First-principles data

[DFT-HSE06] CuRb2S4V (#70): theoretical least direct gap = 2.59 eV
[DFT-HSE06] BiSe2 (#12): theoretical least direct gap = 1.30 eV
[DFT-PBE] CoGa5U (#123): volume = 17.2 Å³/atom; vs experimental value: volume 17.24 Å³/atom (diffraction)
[DFT-HSE06] matteuccite (NaHSO4·H2O): theoretical least direct gap = 7.57 eV
[DFT-r2SCAN] B2BaCuO5 (#5) (remark: the magnetic order is undecided): largest atomic moment = 0.67 μB, magnetisation = 0.10 T, lead of parallel spins over the best other order = 0.0 meV per magnetic atom
[DFT-PBE] stannite CdCu2S4Sn (#121): volume = 21.8 Å³/atom
[DFT-HSE06] matlockite-type BrFSr: net magnetic moment = 0.00 μB/atom
[a test of r2SCAN+U+rVV10's magnetic order (no splitting calculated)] Cl6K4Mn (#229): mean altermagnetic splitting in HSE06 = 0.000 eV
[DFT-r2SCAN] L21 Fe2GaTa, no spin: volume = 12.6 Å³/atom
[DFT-HSE06] BeLi2O2 (#45): volume = 7.6 Å³/atom
[r2SCAN+rVV10] CaCu2S2 (#164): volume = 16.9 Å³/atom
[DFT-r2SCAN] As6Ca5Ga2 (#55): theoretical least direct gap = 0.38 eV
[r2SCAN+rVV10] CaNi2Si2 (#139): density = 4.73 g/cm³, cohesive energy = 4.99 eV/atom, states at Fermi level = 0.538 per eV per atom
[r2SCANh] La5Lu3Hf8O28 (R32): volume = 13.7 Å³/atom
[DFT-r2SCAN] AlCeNi4 (#65): theoretical band gap = 0.00 eV
[DFT-r2SCAN] YNi5 (P6/mmm): largest atomic moment = 0.51 μB, magnetisation = 0.28 T, size of the spin polarisation at Fermi level = 52 %, lead of parallel spins over the best other order = 28 meV per magnetic atom
[DFT-HSE06] ReCl5 (C2221): theoretical least direct gap = 0.68 eV
[DFT-r2SCAN] AlGe2LuZn (#156): volume = 19.8 Å³/atom
[r2SCAN+rVV10] F2N2S5 (#1): formation energy = -0.10 eV/atom
[DFT-r2SCAN] Ru9Zn7Sb8 (Fm-3m): volume = 17.6 Å³/atom; vs experimental value: volume 17.58 Å³/atom (293 K, diffraction)
[DFT-r2SCAN] CsScSe3Sn (#63): theoretical least direct gap = 1.88 eV
[r2SCAN+rVV10] Ge2MgO6Pb (#147): net magnetic moment = 0.00 μB/atom
[DFT-PBE] Cl3MoN (#87): theoretical least direct gap = 1.69 eV
[r2SCAN+rVV10] BN (P63/mmc): net magnetic moment = 0.00 μB/atom
[DFT-r2SCAN] Cd3Na2Pb (#194): formation energy = -0.14 eV/atom
[r2SCAN+U] Sr5Mn3As2F10 (Cm): volume = 17.4 Å³/atom
[DFT-r2SCAN] KPZn (#198): volume = 23.8 Å³/atom; vs experimental value: KPZn (P63/mmc): volume 24.48 Å³/atom (diffraction)
[r2SCAN+rVV10] CrMg2O6Re (#146): volume = 10.1 Å³/atom
[DFT-r2SCAN] GaInMnS4 (#156): net magnetic moment = 0.00 μB/atom
[DFT-r2SCAN] Cd3Y (#225): formation energy = -0.31 eV/atom
[DFT-HSE06] double perovskite AlCa2O6Ta: volume = 11.1 Å³/atom
[DFT-PBE] Cs3Tl2In (C2/m): formation energy = -0.14 eV/atom